Calculated properties

* Zr2Ta3Fe (R-3m): MACE-MPA-0 (machine-learned potential) volume 18.5 Å³ per atom
* TaWMo2 (Imm2), neutral N interstitial, 36-atom cell: PBEsol density of states within about 0.4 eV of the Fermi level 0.496 states/eV per atom
* CuAuBi2Te6 (Cm, no. 8): PBEsol volume 32.4 Å³ per atom
* MgHg7S2Te6 (Pm, no. 6): PET-OMat-S (machine-learned potential) elastic Debye temperature 133.2 K
* chalcopyrite AgInTe2, Gd_Ag, sublattice concentration 1/8: r²SCANh (remark: doubtful: the k-mesh, or the interpolation on it, may be too coarse) computed widest gap near the Fermi level 0.726 eV [experiment: undoped AgInTe2 (I-42d): band gap 0.99 eV (300 K, indirect, absorption)]
* YbMnSb2 (P4/nmm, no. 129): HISS largest spin moment on one atom 4.237 μB [experiment: YbMnSb2 (orthorhombic Pnma): ordered moment 3.17 μB (single crystal, for Mn, single-crystal neutron diffraction)]
* Ga6AlAs7 (Imm2, no. 44): r2SCAN computed widest gap near the Fermi level 1.156 eV, computed gap between filled and empty levels 1.156 eV
* (110)-oriented Hf2ZnIn surface (P4/mmm, no. 123), 8.5 Å slab: HISS computed band gap 0.00 eV
* (100)-oriented BaEu2NiO5 surface (Immm, no. 71), 3.8 Å slab: r2SCAN (remark: doubtful: the cell isn't fully relaxed) net magnetic moment 1.56 μB per atom
* CaPd2NiGa4 (R-3m, no. 166): HSE06 computed band gap 0.00 eV
* kyanite (Al2SiO5) (P-1, no. 2), Cu_Si (site 2 of 2), sublattice concentration 1/8: HSE06 computed widest gap near the Fermi level 5.176 eV, computed gap between filled and empty levels 1.838 eV, net spin moment of the cell 3 μB, largest spin moment on one atom 1.120 μB [experiment: undoped Al2SiO5 (kyanite, P-1): band gap 9.4 eV (300 K, normal-incidence specular reflectance)]
* Hf3Mn2Pd (P4/mmm), (110) surface, 9.0 Å film: r2SCAN net magnetic moment 0.84 μB per atom
* (100)-oriented FeNi6 surface (I4/mmm, no. 139), 6.1 Å slab: r2SCAN work function 4.30 eV
* (001)-oriented Ru3Rh2CoAl6 surface (Immm, no. 71), 18.8 Å slab: LDA (remark: doubtful: it includes the strain energy of another functional's geometry) surface energy 2.57 J/m²
* Ti3Pt (Pm-3n, no. 223), vanadium substituting for Ti, sublattice concentration 1/24: PBEsol density of states within about 0.4 eV of the Fermi level 1.151 states/eV per atom
* ordered W0.6875Mo0.3125 (Pm, no. 6), V_W[0] (site 3 of 8), 32-atom host supercell, W-rich regime: r2SCAN (remark: doubtful) formation energy 3.65 eV
* Sn4Cd2Te5S (Cmmm): PET-OMat-S (machine-learned potential) formation energy -0.30 eV per atom
* antiperovskite La3InO (Pm-3m, no. 221): HSE06 density of states within about 0.4 eV of the Fermi level 0.513 states/eV per atom
* (110)-oriented Y3Zn2Si4 surface (C2/m, no. 12), 11.3 Å slab: r2SCAN mean distance to the nearest neighbour 2.558 Å, distance between the film's outermost nuclei 10.46 Å, shortest distance between two atoms 2.328 Å
* LaIr2In2 (I4/mmm), (100) surface, 4.3 Å film: r2SCAN density of states within about 0.2 eV of the Fermi level 0.488 states/eV per atom
* CaLa2ZrO6 (R-3): r2SCAN hole mass (harmonic mean over directions) 2.010 m_e
* TiSnSe4 (P-1, no. 2), Hf_Sn, sublattice concentration 1/4: optB86b-vdW (remark: doubtful: it includes the strain energy of another functional's geometry) substitution energy -3.07 eV
* (110)-oriented WSi surface (P4/nmm, no. 129), 11.2 Å slab: HISS (remark: doubtful: it includes the strain energy of another functional's geometry) surface energy 2.75 J/m²
* (110)-oriented MgNb2Ir3 surface (P4/mmm, no. 123), 8.2 Å slab: rVV10 computed band gap 0.00 eV